First-principles data

At the HSE06@PBE level, Ta3N5 in Cmcm shows a calculated band gap of 2.41 eV.
According to HSE06, FeTe in Cmcm (on the lattice of VTe) has a calculated band gap of 0.00 eV.
When Zn (P63/mmc) at ambient pressure is measured, the band gap is 0 eV (a metal, no gap). At the PBEsol level, hcp Zn (at a pressure of 15 GPa) shows a calculated band gap of 0.00 eV.
In experiments on unstrained C (graphite, P63/mmc), the band gap is 0.0 eV (0 K). According to rev-vdW-DF2, graphite (C) in P6_3/mmc, no. 194 (ε_biax = +2% in the (0001) plane, all other strains zero) has a calculated band gap of 0.00 eV.
According to HSE06@PBE, trigonal Cd2SSe in P3m1, no. 156 has a calculated band gap of 1.45 eV.
At the HSE06 level, rhombohedral Sb2Se2Te in R-3m, no. 166 (ε_biax = +2% in the (0001) plane, all other strains zero) shows a calculated band gap of 0.48 eV.
In experiments on unstrained SrZn2N2 (P-3m1), the band gap is 1.6 eV (powder). According to optB88-vdW, monoclinic SrZn2N2 in P2/m, no. 10 (+1.6% uniaxial strain parallel to [100]) has a calculated band gap of 0.00 eV.
According to GFN1-xTB (tight binding), NbW3S3Se5 in Pm has a calculated band gap of 0.00 eV.
According to PBE, K5AgTe3 in P-62m has a calculated band gap of 1.23 eV.
As measured, unstrained HfO2 (monoclinic, P21/c) has a band gap of 5.7 eV. According to HSE06@PBE, ferroelectric orthorhombic HfO2 (+1.5% (001) biaxial strain) has a calculated band gap of 6.25 eV.
At the PBE level, orthorhombic SnSi2 in Imma, no. 74 (+3% shear deformation between [100] and [001]) shows a calculated band gap of 0.00 eV.
In experiments on BaSrTi2O6 (alloy, Pm-3m), the band gap is 3.46 eV (film, optical absorption edge). According to PBE, monoclinic BaSrTi2O6 in Cm, no. 8 (+4.5% (001) biaxial strain) has a calculated band gap of 2.49 eV.
In experiments on TiO2 (C2/m), the band gap is 3.0 eV (TiO2 (B), n-type). At the PBE0 level, bronze-phase TiO2 shows a calculated band gap of 5.03 eV.
According to r2SCAN, TiWVN3 in Imm2 has a calculated band gap of 0.00 eV.
According to PBEsol, Pt2Ni5 in R-3m (spins alternating (11-20) planes) has a calculated band gap of 0.00 eV.
According to HSE06, rhombohedral Sb3AsSe3 in R3m, no. 160 (+2.4% uniaxial strain parallel to [1-100]) has a calculated band gap of 1.37 eV.
In experiments on unstrained ZrO2 (tetragonal, P42/nmc), the band gap is 5.8 eV. According to HSE06@PBE, tetragonal ZrO2 (-2.25% uniaxial strain parallel to [110]) has a calculated band gap of 6.07 eV.
At the PBE level, trigonal TiSiC2 in P3m1, no. 156 (-2.4% (0001) biaxial strain) shows a calculated band gap of 0.84 eV.
At the PBE level, TiTaN in Cmmm (on the lattice of TiMoN) shows a calculated band gap of 0.00 eV.
Measurements on Al2O3 (phase not stated) find a band gap of 8.7 eV (approximate value). According to HSE06@PBE, rhombohedral Al2O3 in R3m, no. 160 has a calculated band gap of 6.06 eV.
At the PBE level, hexagonal La5Sn3 in P6_3/mcm, no. 193 (at the lattice parameters of La5Bi3) shows a calculated band gap of 0.00 eV.
According to PBE, GaAlAs2 in C2 has a calculated band gap of 0.89 eV.
In experiments on unstrained InN (P63mc), the band gap is 0.7 eV (photoluminescence). At the MS2 level, wurtzite InN in P6_3mc, no. 186 (-1.5% (10-10) biaxial strain) shows a calculated band gap of 0.00 eV.
At the HSE06 level, tetragonal Na4AsI in I4/mmm, no. 139 (remark: doubtful: the step to a band edge, which was taken from another method's bands, may not hold here) shows a calculated band gap of 0.00 eV.